Simulation summary

perovskite NdGaO$_3$ by HSE06 (remark: 4f levels left out) -> calculated least direct gap 5.68 eV [experimental value: smallest direct gap 6.29 eV (generalized ellipsometry)]
ZrCoBe [P6$_3$/mmc] by r2SCAN+rVV10 -> formation energy -0.14 eV/atom
Na$_4$MgWO$_6$ [C2] by r2SCAN -> formation energy -2.29 eV/atom
Pt3Zn2Ga [Pmmm] by optB86b-vdW -> density 14.98 g/cm³, states at Fermi level 0.241 per eV per atom
TeO$_2$ [Fm$\bar{3}$m], wavelength: 193 by HSE06 -> refractive index at 193 nm on HSE06's bands 2.50, birefringence at 193 nm on HSE06's bands 0.000
inverse spinel NiGa$_2$O$_4$ [Imma], temperature: 300 by Boltzmann equation in r2SCAN+U+rVV10 (remark: without scattering by spins) -> mean lattice thermal conductivity in r2SCAN+U with dispersion forces at 300 K 38.5 W/(m K), lattice thermal conductivity in its worst direction at 300 K by the Boltzmann equation in r2SCAN+U 37.99 W/(m K), ratio of the best direction's lattice thermal conductivity to the worst's at 300 K by the Boltzmann equation in r2SCAN+U 1.03 [experimental value: NiGa2O4 (alloy, Fd-3m): thermal conductivity 4 W/(m K) (film, 40 nm, 295 K, time-domain thermoreflectance)]
YTiTaO$_6$ [P3] by r2SCANh, of the electrons alone, at long wavelengths -> birefringence 0.253, refractive index 2.091
ordered Mg$_{0.125}$Zn$_{0.875}$O [P3m1] by r2SCAN -> density 5.36 g/cm³, energy above competing phases 12 meV/atom, cohesive energy 3.96 eV/atom
SrCu3O4 [Pm-3n] by HSE06 -> formation energy -1.16 eV/atom
Tl$_3$MoBrF$_5$ [Cm] by r2SCAN+U (remark: the magnetic order is undecided) -> magnetic moment 0.30 μB/atom
K$_2$Sn$_2$Se$_3$ [I2$_1$3] by r2SCAN -> formation energy -0.87 eV/atom
Sc5Zr2N8 [Immm] by r2SCAN -> density 4.67 g/cm³, cohesive energy 6.48 eV/atom, states at Fermi level 0.185 per eV per atom